## Ba3Y4O9 (R32)
HSE06 results
calculated smallest direct gap: 4.79 eV
experimental value: Ba3Y4O9 (R3): band gap 5.59 eV (powder, diffuse reflectance)

## Ca5Pt3 (114) (I4/mcm)
r²SCAN results
surface energy γ: 0.7 J m⁻²

## CsHf2Te3Se (P2_1/m)
r2SCAN+rVV10 results
volume: 35 Å³ per atom

## Ba3HfO4(O2) (P2/m)
r²SCAN results
calculated density: 6.56 g/cc
formation energy ΔE_cp relative to the most competing phases: 64 meV/atom
cohesive energy: 5.91 eV/atom

## Hf5Ga3 (P6_3/mcm)
r²SCAN results
net magnetic moment μ: 0.1 Bohr magnetons per atom

## Sr2CaF6 (I4/mmm)
HSE06 results
calculated smallest direct gap: 9.26 eV

## rhombohedral LaAlO3 (R-3c)
r²SCAN results
area-weighted mean surface energy from the Wulff construction: 1.55 J m⁻²
proportion of the equilibrium particle surface occupied by the dominant facet type: 26 %
equilibrium morphology flatness: 1
elongation of the equilibrium crystal shape: 1
particle sphericity from the Wulff construction: 0.97
energy of formation of a 5 nm nanocrystal: -3.486 eV/atom

## KPt2In2 (I4/mmm), face: (0 0 1)
r2SCAN+rVV10, with faces that a learned potential relaxed and DFT didn't results
5 nm particle formation energy from slabs optimized with a machine learning potential rather than DFT: -0.265 eV/atom

## CuAsTe (P-3m1)
r²SCAN results
E_form: 0.0 eV/atom

## Pm31ZnN31S (Cm)
HSEsol results
volume: 16 Å³ per atom

## HfTa2B2 (P4_2/mnm), dilute Cu impurity
r²SCAN results
enthalpy of dissolution per Cu atom: 0.34 eV
enthalpy of solution of Cu at saturation: 0.80 eV
Cu-induced volume change per dopant atom: -4.9 Å3
heat of solution at saturation minus that from the element: 0.46 eV

## LiNb2CO2 (P-3m1)
r²SCAN results
net magnetic moment μ: 0.0 Bohr magnetons per atom

## AgZnInTe3 (Cm)
HSE06 with spin-orbit coupling results
E_g,dir − E_g (HSE06+SOC): 0.00 eV
HSE06 band gap reduction due to spin-orbit coupling: 0.16 eV

## CsHf8Ti16C16S12 (P-6m2)
r²SCAN results
E_form: -1.3 eV/atom

## Na3O(OH) (Pnma)
r²SCAN results
incompressibility: 39 GPa

## CuInTe2 (I-42d)
HSE06 results
calculated smallest direct gap: 1.02 eV
calculated band gap with SOC: 0.77 eV
experimental value: band gap 0.95 eV, band gap 1.01 eV (chalcopyrite)

## Sr7PbCu24O32 (Pmmm)
r2SCAN+U results
E_form: -1.3 eV/atom

## CsZnAlF6 (Imma)
r2SCAN+rVV10 results
volume: 14 Å³ per atom

## Pt3In2 (Pnma)
r²SCAN results
volume: 18 Å³ per atom

## GaAs3O9 (110) (Cc)
r²SCAN results
surface energy γ: 0.7 J m⁻²

## CaGe2As2 (R-3m)
r2SCAN+rVV10 results
net magnetic moment μ: 0.0 Bohr magnetons per atom

## Rb2Y3BO4N2 (R-3m)
DD-r2SCANH with spin-orbit coupling results
calculated band-gap energy: 5.2 eV

## β-Li2TiO3 (C2/c)
r²SCAN results
incompressibility: 119 GPa

## Bi2MgTe4 (R-3m)
r2SCAN+rVV10 results
incompressibility: 32 GPa